First-principles data

formula, space group, case, theory, remark, result, experiment
Ag2LiSbS4, I-42m, -, HSE, -, calculated smallest direct gap 1.763 eV; hole mass (harmonic mean over directions) 0.561 m_e, -
ScZr5, Cm, -, SevenNet-0 (machine-learned potential), -, bulk modulus 81 GPa, -
Cd3Be2S5, Imm2, on the lattice of Cd3Be2Se5, GGA-PBEsol, -, calculated smallest direct gap 1.408 eV, -
Hf4Ru2NiGa, R-3m, -, SevenNet-0 (machine-learned potential), -, energy of formation -0.60 eV/atom, -
PbSiC2, Pmm2, pressure: 1 GPa, r²SCAN+rVV10, doubtful, mean Fermi velocity 7.299 10⁵ m/s, -
MgCu2O3, Pmmn, -, GGA-PBEsol, -, volume 9.9 Å³/atom, volume = 9.94 Å³/atom (diffraction)
Rb2Li2ZrTe4, C222, -, PET-MAD-S 1.6+D3(BJ) (machine-learned potential), without LO-TO splitting, top optical phonon 373 cm-1, -
Fe6InSb, P4/mmm, +1.2% isotropic strain within the (001) plane, r²SCAN, -, net moment 2.02 μB/atom, -
Ga5PAs4, Imm2, -1.5% isotropic strain within the (001) plane, GGA-PBEsol, -, "energy relative to the unstrained cell 4.056 meV/atom; mean in-plane stress, positive in tension -1.897 GPa", -
ZnAs2, P-3m1, -, PET-OMat-S (machine-learned potential), -, volume 19.9 Å³/atom, ZnAs2 (P21/c): volume = 23.29 Å³/atom (diffraction)
ZrVMoGa4, I-4m2, -, LDA+SOC, -, density of states within about 0.2 eV of the Fermi level 0.546 states/eV per atom, -
monoclinic benzene (C6H6), -, -, PET-OMAD-S+D3(BJ) (machine-learned potential), without LO-TO splitting, top optical phonon 3092 cm-1, -